With PBEsol, we obtain for zinc-blende GaN in F-43m a calculated band gap Eg of 1.72 eV. In the lab, it shows a band gap of 3.3 eV (zincblende, 0 K). With PBEsol, we obtain for Ba2SnO4 in I4/mmm (on the lattice of Ba2PbO4) a calculated band gap Eg of 1.98 eV. With HSE06@PBE, we obtain for ordered AlP0.5As0.5 in No. 160 (biaxially strained by +1.5% in the (0001) plane) a calculated band gap Eg of 2.10 eV. With LDA, we obtain for In5N2As3 in No. 5 (biaxially strained by -0.5% in the (001) plane) a calculated band gap Eg of 0.00 eV. With PBE+D4, we obtain for a 2D sheet of ordered InSe0.5S0.5 a calculated band gap Eg of 1.74 eV. With PW91, we obtain for Ga2InN3 in No. 8 (under uniaxial strain of -3% in the [010] direction, other dimensions fixed) a calculated band gap Eg of 0.51 eV. Calculations on VNbN2 in No. 25 with HSE06 yield a calculated band gap Eg of 0.00 eV. With BLYP, we obtain for Ga4SbAs3 in P-43m (on the lattice of In4SbAs3) a calculated band gap Eg of 0.00 eV. When GaAs0.75Sb0.25 (alloy, F-43m) is measured, the band gap is 1.08 eV (film, 300 K, photoemission). Calculations on Sc6Y2CN in Fm-3m with PBE yield a calculated band gap Eg of 0.00 eV. With MS2, we obtain for beta′-ZnAg in No. 221 (biaxially strained by -1% in the (001) plane) a calculated band gap Eg of 0.00 eV. Measurements on unstrained ZnAg (phase not stated) find a band gap of 0 eV (metallic, no gap). Calculations on ordered Sb0.5PAs0.5Ga in No. 44 with LDA yield a calculated band gap Eg of 0.00 eV. With GW (G0W0 from PBEsol), we obtain for ordered AlSe0.5S0.5 in No. 187 a calculated band gap Eg of 2.16 eV. Calculations on B20 OsSi (biaxially strained by -2% in the (111) plane) with GW (G0W0 from PBE) yield a calculated band gap Eg of 0.68 eV. Experimentally, unstrained OsSi (cubic FeSi type, P213) has a band gap of 0.34 eV (300 K). Calculations on Ti4N4SO in No. 8 (under +3.38% shear between [001] and [010]) with PBEsol yield a calculated band gap Eg of 1.80 eV. With PBE+D3(BJ), we obtain for LiF2H in No. 166 a calculated band gap Eg of 8.21 eV. Calculations on ordered In0.5Ga0.5S0.5Se0.5 in No. 160 (biaxially strained by -0.8% in the (0001) plane) with HSE06@PBE yield a calculated band gap Eg of 1.56 eV. With PBE, we obtain for Pb2SSe in P4/mmm a calculated band gap Eg of 0.36 eV. In experiments on PbS0.5Se0.5 (alloy, Fm-3m), the band gap is 0.33 eV (300 K). Calculations on ordered Cd0.5Zn0.5Sn0.5Ge0.5O3 in No. 146 (under +1.8% shear between [0001] and [1-100]) with PBE yield a calculated band gap Eg of 1.48 eV. Calculations on Mo3Hf3C2N4 in No. 156 with MS2 yield a calculated band gap Eg of 0.00 eV. With GW (G0W0 from PBEsol), we obtain for FeSi-type RuSi (remark: doubtful: the step to a band edge, which was taken from another method's bands, may not hold here) a calculated band gap Eg of 0.37 eV. Experiment gives it a band gap of 0.31 eV (activated resistivity). Calculations on ordered Ga0.25Al0.75As in No. 160 with HSE03 yield a calculated band gap Eg of 1.74 eV. When Ga0.25Al0.75As (alloy, F-43m) is measured, the band gap is 2.0 eV (300 K, indirect, Schottky barrier photoresponse). Calculations on BC2N in No. 17 with LDA yield a calculated band gap Eg of 2.10 eV. Measurements on BC2N (phase not stated) find a band gap of 2.0 eV. Calculations on InGaSe2Te in R3m with LDA yield a calculated band gap Eg of 0.00 eV. Calculations on ordered Ge0.5Si0.5O2 in No. 4 with PBE yield a calculated band gap Eg of 4.27 eV.